Calculated properties

PET-OMAD-S (machine-learned potential) gives V4CuNi3 (space group Fmm2) a volume of 11.6 Å³ per atom.

PET-MAD-S 1.6 (machine-learned potential) gives TiTaGaC (space group P-3m1) a volume of 13.9 Å³ per atom.

As measured, GeS2 (I-42d) has a volume of 22.88 Å³/atom (diffraction). GGA-PBEsol gives GeS2 (space group P3121) a volume of 22.5 Å³ per atom.

r2SCAN+D3(BJ) predicts that Zr4N4AtI3 (space group Fmm2) has a volume of 24.5 Å³ per atom.

Measurements on MnPd (P4/mmm) find a volume of 14.84 Å³/atom (diffraction). LDA gives CuAu-I-type MnPd (remark: not the ground state) a volume of 13.9 Å³ per atom.

HSE predicts that Hf2CAs (space group P6_3/mmc) (+2% isotropic strain within the (0001) plane) has a volume of 16.2 Å³ per atom.

GGA-PBEsol gives Co2NiGa (space group P4/mmm) (spins parallel) a volume of 11.0 Å³ per atom.

GGA-PBEsol gives In6P3AsSb2 (space group P3m1) (+1% [0001] uniaxial strain) a volume of 29.0 Å³ per atom.